Calculated properties

Within DFT (PBEsol), Fe₂Co (R32, #155) (-2.25% isotropic strain within the (0001) plane) (remark: doubtful) is found to have a strain energy of 23.08 meV atom⁻¹. NbReS₃Se (P3m1, #156) was studied in PBE+D3(BJ), where its near-Fermi-level density of states (DOS, window half-width ≈ 0.2 eV) equals 0.778 states/eV per atom. wurtzite SiC (hexagonal wurtzite as starting point) was studied in HSE06 hybrid DFT, where its theoretical band gap Eg equals 3.23 eV. In experiments on it, the band gap is 3.33 eV (2H, indirect). Within rigid-ion Morse (force field), ZrO₂ (Pbcn, #60) (under +6.75% shear between [100] and [001]) is found to have a strain energy of 27.27 meV atom⁻¹ and a σ_shear of 10.09 GPa. Within GW (G0W0 from PBEsol), cubic SrHfO₃ is found to have a theoretical direct gap Eg,dir of 5.829 eV. In the lab, SrHfO3 (Pnma) shows a band gap of 6.1 eV (film, spectroscopic ellipsometry). Mo₃ReS₈ (Imm2, #44) (under +3.6% shear between [001] and [010]) was studied in PBE+D3(BJ), where its near-Fermi-level density of states (DOS, window half-width ≈ 0.4 eV) equals 0.241 states/eV per atom, its strain energy equals 1.469 meV atom⁻¹ and its σ_shear equals 0.730 GPa. Within AM05, SrSc₂TiO₆ (R32, #155) (remark: doubtful) is found to have a hole effective mass (harmonic mean over directions) of 1.578 mₑ. Within PBE+U, Cs2KCrF6 (Fm-3m) is found to have a magnetic moment per atom of 0.30 μ_B/atom.